DFT results

In the lab, UNi2Ge2 (I4/mmm) shows a volume of 15.96 Å³/atom (diffraction). PET-OMat-S (machine-learned potential) gives UNi2Ge2 (I4/mmm) a cell volume per atom of 16.0 Å³ per atom.

HSE06 hybrid DFT gives TiMoCo4Ag2 (P-4m2) a cell volume per atom of 12.8 Å³ per atom.

r2SCAN-L predicts that Co$_8$Fe$_4$Si$_3$Ge (Pm-3m) has a cell volume per atom of 11.2 Å³ per atom.

r2SCAN meta-GGA gives Zr2Ti4GeAs2 (Amm2) (+2% biaxial strain in the (001) plane) a cell volume per atom of 18.2 Å³ per atom.

vdW-DF predicts that CrP2 (P-6m2) has a cell volume per atom of 15.3 Å³ per atom.

r2SCAN meta-GGA gives Rb2LaLuTe4 (P2/m) a cell volume per atom of 38.9 Å³ per atom.

PET-OMat-S (machine-learned potential) gives MgIn2SnN4 (I-42m) a cell volume per atom of 15.2 Å³ per atom.

r2SCAN meta-GGA predicts that BaAl$_2$GeO$_6$ (R-3) has a cell volume per atom of 13.1 Å³ per atom.

DFT (PBEsol) predicts that Ru$_2$CuAl$_6$ (C2/m) (Immm order) has a cell volume per atom of 16.4 Å³ per atom.

r2SCAN+rVV10 gives Fe3Cu (P63/mmc) (remark: doubtful) a cell volume per atom of 11.8 Å³ per atom.

PET-MAD-S 1.6 (machine-learned potential) gives TiMoRu2 (P4/mmm) (-0.8% biaxial strain in the (100) plane) a cell volume per atom of 14.5 Å³ per atom.

DFT (PBEsol) gives Cr2AsTe6 (P-31m) a cell volume per atom of 25.2 Å³ per atom.